zincblende manganese mononitride, (110) biaxial strain, ε = -1%; DFT-PBEsol (remark: without LO-TO splitting); ω_max(Γ) 547 cm-1
realgar (arsenic monosulfide); r2SCAN+D3(BJ); cell volume per atom 25 Å³ per atom; vs measured: volume = 24.99 Å³/atom (293 K, diffraction)
LaNbO6Sr2 in Pmm2, (001) biaxial strain, ε = -3%; PET-OMat-S (machine-learned potential); cell volume per atom 18 Å³ per atom
GeSi in Pmma, uniaxially strained by -0.8% along [001]; DFT-PBEsol; strain energy per atom 0.466 meV atom⁻¹; uniaxial stress σ (positive in tension) -0.833 GPa
SiSSe in P3m1; PBE+D3(BJ); cell volume per atom 19 Å³ per atom
Al6AuLa2Mn in P4mm; DFT-PBE; largest local magnetic moment (spin contribution) 3.300 μ_B
Br3Cl3Cs2Ge2 in Cm, (001) biaxial strain, ε = +2.4%; SevenNet-0 (machine-learned potential); cell volume per atom 39 Å³ per atom
AuNi2Sn in P4/mmm; DFT-PBEsol (remark: doubtful: it includes the strain energy of another functional's geometry); ΔE relative to the Fm-3m configuration 17.64 meV atom⁻¹